Calculated properties

crystal & symmetry & theory & volume [Å³/atom] & experimental value \\
\hline
LuIr3Sn2 & P6mm & r2SCAN meta-GGA & 19.9 & - \\
AgAlGeS4 & I-4 & HSE06 hybrid DFT & 23.0 & - \\
Ba2Sr2Ca2H7Cl4F & Pmm2 & r2SCAN meta-GGA & 18.8 & - \\
Sc12Co4IrSn & Immm & r2SCAN meta-GGA & 19.5 & - \\
LaInN2 & Pna21 & HSEsol & 17.9 & - \\
ScTi3Sn7SbO16 & P2/m & r2SCAN meta-GGA & 15.6 & - \\
Rb2ZnSe2 & Ibam & r2SCAN+rVV10 & 31.5 & - \\
NaCa14Ru(O2)16 & C2/m & r2SCAN meta-GGA & 12.5 & - \\
Nb3P2N2 & P-6m2 & r2SCAN meta-GGA & 13.1 & - \\
NaCaHO & Cm & r2SCAN+rVV10 & 13.6 & - \\
RbCu6O8 & Pmmm & r2SCAN meta-GGA & 14.0 & - \\
normal spinel MgAl2O4 & - & r2SCAN+rVV10 & 9.4 & volume = 9.42 Å³/atom (diffraction) \\
VZn2Al & P4/mmm & r2SCAN meta-GGA & 13.7 & - \\
La4Sb2O & I4/mmm & r2SCAN+rVV10 & 28.8 & - \\
La3As2Se & Immm & r2SCAN meta-GGA & 29.3 & - \\
Y2Nb3Ge4 & Pnma & r2SCAN meta-GGA & 18.9 & - \\